Calculated properties

We ran vdW-DF on SrAl2TiO6 in R32 (under 6 GPa) and found that its volume is 10.3 Å³ per atom. When WPH in P-6m2 is calculated with rev-vdW-DF2, the volume is 11.3 Å³ per atom. We ran PBE on ScPb2NbO6 in Pmm2 and found that its volume is 14.5 Å³ per atom. We ran PET-OMat-S+D3(BJ) (machine-learned potential) on As2Te3 in C2/m (+1.6% [100] uniaxial strain) and found that its volume is 27.8 Å³ per atom. In experiments on unstrained As2Te3 (C2/m), the volume is 28.35 Å³/atom (300 K, diffraction). When CaS2 in I4/mmm is calculated with MACE-MPA-0 (machine-learned potential), the volume is 25.2 Å³ per atom. When filled skutterudite LaRu4As12 in Im-3 is calculated with PBEsol, the volume is 18.1 Å³ per atom. We ran rev-vdW-DF2 on NbMo3Te8 in P-6m2 and found that its volume is 25.6 Å³ per atom. We ran PBE on Ni and found that its volume is 10.9 Å³ per atom. As measured, it has a volume of 10.94 Å³/atom (293 K, diffraction).